Computed values

At the DFT (r2SCAN) level, Cu₅In₃O₄ in C2, monoclinic ((001) plane strained biaxially by +1%) shows a unit-cell parameter a of 6.193 Å, a b-axis lattice constant of 7.423 Å, a lattice constant c of 8.747 Å, a density of 6.040 g cm⁻³, a mean nearest-neighbour (NN) spacing of 1.950 Å and a minimum first-shell coordination distance d_min of O of 1.815 Å.
At the DFT-PBE level, GeSnO₃ in Amm2, orthorhombic shows a unit-cell parameter a of 4.015 Å, a b-axis lattice constant of 5.831 Å, a lattice constant c of 5.935 Å, a density of 5.720 g cm⁻³ and a mean nearest-neighbour (NN) spacing of 1.985 Å.
According to DFT-PBEsol, Sn₂STe in Pm, monoclinic ((010) plane strained biaxially by +1.5%) has a unit-cell parameter a of 4.508 Å, a b-axis lattice constant of 4.192 Å, a lattice constant c of 6.298 Å, a density of 5.568 g cm⁻³, a mean nearest-neighbour (NN) spacing of 2.761 Å and a minimum first-shell coordination distance d_min of S of 2.629 Å.
According to DFT-PBEsol, NbVCN in P4/mmm, tetragonal ((001) plane strained biaxially by -2.4%) has a unit-cell parameter a of 2.934 Å, a lattice constant c of 4.364 Å, a density of 7.507 g cm⁻³, a mean nearest-neighbour (NN) spacing of 2.075 Å, a minimum first-shell coordination distance d_min of V of 2.075 Å and a distance from vanadium to the furthest atom in its first coordination sphere of 2.182 Å.
At the DFT-PBE level, Ni₂Ti₂GeSi₃ in Pm, monoclinic ((001) plane strained biaxially by +3%) shows a unit-cell parameter a of 6.088 Å, a b-axis lattice constant of 2.992 Å, a lattice constant c of 6.404 Å, a density of 5.268 g cm⁻³, a mean nearest-neighbour (NN) spacing of 2.440 Å and a minimum first-shell coordination distance d_min of Ti of 2.594 Å.
At the DFT (r2SCAN) level, Sc₃Si₂N₃O₄ in I-4m2, tetragonal (at 5 GPa) shows a unit-cell parameter a of 3.475 Å, a lattice constant c of 18.47 Å, a density of 4.424 g cm⁻³, a mean nearest-neighbour (NN) spacing of 1.903 Å, a minimum first-shell coordination distance d_min of Sc of 2.032 Å and a distance from scandium to the furthest atom in its first coordination sphere of 2.683 Å.
According to DFT-PBEsol, VTaO₅ in Pm, monoclinic has a unit-cell parameter a of 3.785 Å, a b-axis lattice constant of 3.635 Å, a lattice constant c of 6.362 Å, a density of 5.998 g cm⁻³, a mean nearest-neighbour (NN) spacing of 1.822 Å and a β (conventional cell) of 99.41 deg.
At the DFT-PBE level, MoWCo₂O₈ in P2, monoclinic (-3.6% axial strain in the [100] direction) shows a unit-cell parameter a of 4.481 Å, a b-axis lattice constant of 5.800 Å, a lattice constant c of 4.994 Å, a density of 6.725 g cm⁻³, a mean nearest-neighbour (NN) spacing of 1.889 Å and a minimum first-shell coordination distance d_min of Mo of 1.801 Å.
At the rev-vdW-DF2 level, GaAl2BN4 in Pmm2 shows a unit-cell parameter a of 2.993 Å, a b-axis lattice constant of 6.949 Å, a lattice constant c of 5.277 Å, a density of 2.882 g cm⁻³ and a mean nearest-neighbour (NN) spacing of 1.676 Å.
According to DFT (LDA), CoNi3Si8 in C2/m (+1% uniaxial strain along [010]) has a unit-cell parameter a of 12.49 Å, a b-axis lattice constant of 3.810 Å, a lattice constant c of 6.487 Å, a density of 5.032 g cm⁻³, a mean nearest-neighbour (NN) spacing of 2.290 Å and a minimum first-shell coordination distance d_min of Si of 2.277 Å.
According to DFT-PBEsol, SnHfS3 in Pnma (-2% uniaxial strain along [010]) has a unit-cell parameter a of 9.206 Å, a b-axis lattice constant of 3.594 Å, a lattice constant c of 13.72 Å, a density of 5.758 g cm⁻³, a mean nearest-neighbour (NN) spacing of 2.535 Å and a minimum first-shell coordination distance d_min of Hf of 2.510 Å. Experimentally, SnHfS3 (Pnma) has a = 9.139, b = 3.694, c = 13.875 Å (diffraction, on the paper's own axes). Experimentally, unstrained SnHfS3 (orthorhombic, Pnma) has a density of 5.578 g/cm³ (calculated from X-ray cell).
According to DFT-PBEsol, a sheet of TiZrHf₂S₈ has a unit-cell parameter a of 3.555 Å, a b-axis lattice constant of 12.30 Å, a mean nearest-neighbour (NN) spacing of 2.483 Å and a z_max − z_min of the atomic positions of 2.967 Å.
At the DFT-PBE level, TiHfC₂ in Pmmn, orthorhombic ((010) plane strained biaxially by +0.75%) shows a unit-cell parameter a of 3.211 Å, a b-axis lattice constant of 4.512 Å, a lattice constant c of 6.409 Å, a density of 8.956 g cm⁻³, a mean nearest-neighbour (NN) spacing of 2.228 Å and a minimum first-shell coordination distance d_min of C of 2.205 Å.
According to DFT-PBEsol, NiRu₃ in Pmmm, orthorhombic has a unit-cell parameter a of 2.641 Å, a b-axis lattice constant of 3.706 Å, a lattice constant c of 5.183 Å, a density of 11.85 g cm⁻³, a mean nearest-neighbour (NN) spacing of 2.553 Å and a minimum first-shell coordination distance d_min of Ni of 2.592 Å.
At the DFT (LDA) level, HP3-silicon(IV) sulfide ((001) plane strained biaxially by -0.75%) shows a unit-cell parameter a of 5.327 Å, a lattice constant c of 8.730 Å, a density of 2.472 g cm⁻³, a mean nearest-neighbour (NN) spacing of 2.132 Å, a minimum first-shell coordination distance d_min of S of 2.132 Å and a distance from sulfur to the furthest atom in its first coordination sphere of 2.132 Å. As measured, unstrained SiS2 (I-42d) has a = 5.42, c = 8.718 Å (X-ray diffraction). As measured, unstrained SiS2 (orthorhombic, Ibam) has a density of 2.04 g/cm³.
According to r2SCAN+D3(BJ), silver(I) nitrite (AgNO₂) in Imm2, orthorhombic has a unit-cell parameter a of 3.191 Å, a lattice constant c of 5.124 Å, a density of 4.942 g cm⁻³ and a mean nearest-neighbour (NN) spacing of 1.509 Å. Experiment gives AgNO2 (Imm2) a = 3.528, b = 6.172, c = 5.181 Å (diffraction, on the paper's own axes) and a density of 4453 kg/m³ (298 K).